We ran GGA-PBE on ScGa2AlO6 (R3) and found that its volume is 10 Å³/atom.

We ran PET-OMat-S (machine-learned potential) on monoclinic CdZn3STe3 (#6) and found that its volume is 29 Å³/atom.

When rhombohedral KNiP3O9 (#146) is calculated with GGA-PBE, the volume is 15 Å³/atom. Measurements on KNiP3O9 (R3) find a volume of 14.58 Å³/atom (diffraction).

We ran GGA-PBEsol on rhombohedral ordered Cd0.5Hg0.5Se (#160) ((0001) in-plane biaxial strain of -1%) and found that its volume is 28 Å³/atom.

We ran PET-MAD-S 1.6 (machine-learned potential) on rhombohedral SrCu2Ga (#166) (+0.5% uniaxial strain parallel to [0001]) and found that its volume is 21 Å³/atom. When unstrained SrCu2Ga (R-3m) is measured, the volume is 20.96 Å³/atom (diffraction).

When monoclinic Bi4Te3SSe2 (#6) (-2% uniaxial strain parallel to [001]) is calculated with PBE+D3(BJ), the volume is 30 Å³/atom.

We ran PET-OMat-S (machine-learned potential) on Ti3ZrSi4 (Pmmm) (+1.6% biaxial strain in the (010) plane) and found that its volume is 16 Å³/atom.

We ran PBE+D3(BJ) on orthorhombic elemental chlorine (Cl) (#64) (external pressure of 2 GPa) and found that its volume is 25 Å³/atom. In experiments on Cl (Cmce) at ambient pressure, the volume is 28.35 Å³/atom (100 K, diffraction).

We ran PBE+D3(BJ) on tetragonal ordered Zn0.5Hg0.5I2 (#115) ((001) in-plane biaxial strain of -2.4%) and found that its volume is 37 Å³/atom.

When antifluorite dilithium oxide is calculated with PBE+D3, the volume is 8 Å³/atom. As measured, it has a volume of 8.22 Å³/atom (diffraction).

When rhombohedral Al2NP (#160) is calculated with LDA, the volume is 15 Å³/atom.

When hcp copper ((0001) in-plane biaxial strain of -2%) is calculated with PET-OMAD-S (machine-learned potential), the volume is 11 Å³/atom. As measured, unstrained Cu (Fm-3m) has a volume of 11.81 Å³/atom (diffraction).

When trigonal tellurium is calculated with r²SCAN, the volume is 36 Å³/atom. In experiments on it, the volume is 34.00 Å³/atom (diffraction).

We ran GGA-PBE on cubic Cs2RbBiH6 (#225) and found that its volume is 25 Å³/atom.

When Ga6AlP3As4 (R3m) (-1% biaxial strain in the (0001) plane) is calculated with GFN1-xTB (tight binding), the volume is 23 Å³/atom.

We ran r2SCAN+rVV10 on hexagonal chromium diselenide (CrSe2) (#194) ((0001) in-plane biaxial strain of -2%) and found that its volume is 18 Å³/atom.